ordered Sn0.25Ge0.625Si0.125 (space group P3m1)
functional: r2SCAN
E_f: 0.1 eV per atom

PdNi3GeSi3 (space group Pm), -1.5% biaxial strain in the (100) plane
functional: PBE
mean density of states in a window of roughly ±0.2 eV centred on E_F: 0.291 states/eV per atom
average in-plane normal stress (+ tensile, − compressive): -3.110 GPa

Sc2Ag5Al (space group R-3m), under uniaxial strain of -3% in the [11-20] direction
functional: r2SCAN
mean density of states in a window of roughly ±0.2 eV centred on E_F: 0.566 states/eV per atom

CaF2-type CoSi2, ε_biax = -1.5% in the (001) plane
functional: PBEsol
lowest optical phonon frequency at Γ (imaginary shown as negative): 326.6 1/cm

Bi2Te2Se, 2D sheet
functional: PBEsol
ionization potential (IP): 5.4 eV

ordered Sc0.4Ga0.2Al0.4N (space group C2/m)
functional: PET-MAD-S 1.6+D3(BJ) (machine-learned potential)
lowest optical phonon frequency at Γ (imaginary shown as negative): 113.8 1/cm

Ta2WRu9 (space group P4/mmm)
functional: SevenNet-0 (machine-learned potential)
second-order elastic constant C44: 45.81 GPa

ZrPd5 (space group F-43m)
functional: PBEsol
mean density of states in a window of roughly ±0.2 eV centred on E_F: 0.691 states/eV per atom

RbZn4As3 (space group P4/mmm)
functional: TPSS
V/N: 22 Å³ per atom
experimental value: volume 22.52 Å³/atom (200 K, diffraction)

GeSi5C5Sn (space group P3m1), -1.2% biaxial strain in the (0001) plane
functional: GFN1-xTB (tight binding)
mean density of states in a window of roughly ±0.4 eV centred on E_F: 0.245 states/eV per atom

PtCu2 (space group P-3m1), +0.5% biaxial strain in the (0001) plane
functional: EAM (force field)
remark: without LO-TO splitting
highest optical phonon frequency at Γ: 245 1/cm

AgAl5Se8 (space group F-43m)
functional: HSE06@PBE
theoretical E_g^dir: 1.351 eV